First-principles data

Pd3Se (Cmcm, orthorhombic) by PET-OMat-S (machine-learned potential) => volume 17.0 Å³ per atom
YCu2Si2 (I4/mmm, tetragonal) by r2SCAN+SOC => volume 15.6 Å³ per atom
CaGeSeO6 (P312) by DFT-PBEsol => volume 11.6 Å³ per atom
D023 ZrAl3 (I4/mmm, tetragonal) by DFT-PBEsol => volume 17.1 Å³ per atom; vs experiment: volume 17.26 Å³/atom (diffraction)
MgZr3 (R-3m, rhombohedral) by PET-MAD-S 1.6 (machine-learned potential) => volume 23.3 Å³ per atom
Cu3SbSe4 (Pmm2, orthorhombic) by PET-OMAD-S (machine-learned potential) => volume 22.3 Å³ per atom; vs experiment: Cu3SbSe4 (I-42m): volume 22.59 Å³/atom (diffraction)
CoPSe (Pca21, orthorhombic) by DFT-HSE06 => volume 14.4 Å³ per atom
LaCoAl (C2/m, monoclinic) by DFT-PBEsol => volume 19.4 Å³ per atom
Ti2Nb (I4/mmm) by DFT-r2SCAN => volume 17.4 Å³ per atom
TaTiCu3Ga (Amm2) by DFT-HSE06 => volume 14.4 Å³ per atom
HfPo (P63/mmc, hexagonal) by DFT-r2SCAN => volume 25.4 Å³ per atom; vs experiment: volume 23.95 Å³/atom (diffraction)
MnRh6Cd5 (Cmmm) by PET-OMat-S (machine-learned potential) => volume 16.4 Å³ per atom